Simulation summary

We ran PBE+U on F18K6Mn2Ti in #164 and found that its largest on-site spin moment is 2.980 μ_B. In the lab, unstrained Cr2CuO4 (Fddd) shows an ordered moment of 2.61 μB (for Cr, 2 K, neutron powder diffraction). We ran PBE on cubic spinel Cr2CuO4 ((111) in-plane biaxial strain of +1.5%, no out-of-plane cell relaxation) and found that its largest on-site spin moment is 2.644 μ_B, its ΔE vs. the undeformed cell is 5.090 meV atom⁻¹ and its average in-plane stress (tensile positive) is 5.475 GPa. We ran PBE+U on Ca2FFeO3 in #129 and found that its largest on-site spin moment is 4.170 μ_B. We ran r2SCAN on La3O8SnV in #63 and found that its largest on-site spin moment is 0.000 μ_B. In experiments on FeLaO3 (Pnma) at ambient pressure, the ordered moment is 4 μB (for Fe, 290 K, neutron powder diffraction). We ran PBE on cubic perovskite FeLaO3 (at a pressure of 6 GPa) (remark: doubtful) and found that its largest on-site spin moment is 2.389 μ_B. We ran PBEsol on CrH6Rb3 in #139 and found that its largest on-site spin moment is 2.820 μ_B. When Br2MnO2Ti in #25 (biaxial ε∥ = +1%, (001) plane) is calculated with vdW-DF, the largest on-site spin moment is 4.461 μ_B. When Fe3Li3NbO8 in #166 (-0.75% strain applied along the [0001] axis) is calculated with PBE, the largest on-site spin moment is 3.866 μ_B, the ΔE vs. the undeformed cell is 0.325 meV atom⁻¹ and the axial stress under uniaxial loading (tensile positive) is -0.956 GPa. We ran r2SCAN on CoF6Ti in #225 (remark: not the ground state) and found that its largest on-site spin moment is 2.661 μ_B. We ran r2SCAN on a nanosheet of S2V (biaxial in-plane strain ε = +2.4%) and found that its largest on-site spin moment is 1.189 μ_B. When GeMn4O7 in P63 is calculated with PBE+U, the largest on-site spin moment is 4.590 μ_B. When BaMnO3 (hexagonal, P63/mmc) is measured, the ordered moment is 3 μB (for Mn, 1.8 K). When BaMnO3 in #160 is calculated with optB88-vdW, the largest on-site spin moment is 2.461 μ_B. We ran PBE on Ga2NiO4 in #160 and found that its largest on-site spin moment is 1.481 μ_B. When Hf2O8TiV in #35 is calculated with SCAN, the largest on-site spin moment is 0.967 μ_B. When NaLuVO4 in Pbcm is calculated with PBE+U, the largest on-site spin moment is 1.000 μ_B. We ran r2SCAN on AgF12Li3V2 in #1 and found that its largest on-site spin moment is 0.980 μ_B. We ran HSE06 on MnSe4Y2 in #227 and found that its largest on-site spin moment is 4.511 μ_B. When AgFeNa3O3 in #9 is calculated with PBE+U, the largest on-site spin moment is 3.690 μ_B. When AlF6LiMn in #150 is calculated with r2SCAN, the largest on-site spin moment is 4.650 μ_B. We ran PBEsol on MnNd2O4 in #69 (lattice parameters set to Nd2CoO4 values) (remark: doubtful: the result may have an error that comes from the set-up or the analysis) and found that its largest on-site spin moment is 3.019 μ_B. When CrKO8W2 in #12 is calculated with r2SCAN, the largest on-site spin moment is 2.830 μ_B. When Co2O3Zn in #12 (in the ferromagnetic phase) is calculated with PBE, the largest on-site spin moment is 2.566 μ_B, the electronic DOS in a window of about ±0.4 eV centered on the Fermi energy is 0.637 states/eV per atom and the electron spin polarization in an energy window around EF is -87.67 %. We ran PBEsol on a nanosheet of MnPS3 (lattice parameters set to MnPSe3 values) and found that its largest on-site spin moment is 4.040 μ_B. We ran r2SCAN on CoO6Sr2Tl2 in #64 and found that its largest on-site spin moment is 2.490 μ_B. Experiment gives MnPd (CuAuI type, P4/mmm) an ordered moment of 4.4 μB (for Mn, 298 K, neutron diffraction). We ran PBE on B2 MnPd in #221 and found that its largest on-site spin moment is 3.788 μ_B. When CoFeLi2O4 in #12 is calculated with LDA, the largest on-site spin moment is 0.948 μ_B. We ran PBE+U on B3CaFeO7 in #67 and found that its largest on-site spin moment is 4.300 μ_B. When MgFeF4 in Cmmm (-2.25% uniaxial strain along [001]) is calculated with PBEsol, the largest on-site spin moment is 3.578 μ_B, the ΔE vs. the undeformed cell is 1.935 meV atom⁻¹ and the axial stress under uniaxial loading (tensile positive) is -2.122 GPa. Experimentally, Er2O7Si2 (C2/m) has an ordered moment of 6.61 μB (C-type thortveitite, monoclinic, for Er, 0.32 K, neutron powder diffraction). We ran r2SCAN on thortveitite-type Er2O7Si2 and found that its largest on-site spin moment is 2.927 μ_B. Experimentally, unstrained CMnO3 (calcite, R-3c) has an ordered moment of 5 μB (for Mn). We ran PBEsol+U on CMnO3 in #167 (lattice parameters set to ZnCO3 values) and found that its largest on-site spin moment is 4.615 μ_B. We ran PBEsol on Al2FeLa3O9 in #123 ((001) in-plane biaxial strain of +2.4%, no out-of-plane cell relaxation) (remark: doubtful) and found that its largest on-site spin moment is 2.122 μ_B. When a nanosheet of Cl2Mn (lattice parameters set to MgCl2 values) is calculated with HSE06, the largest on-site spin moment is 4.503 μ_B.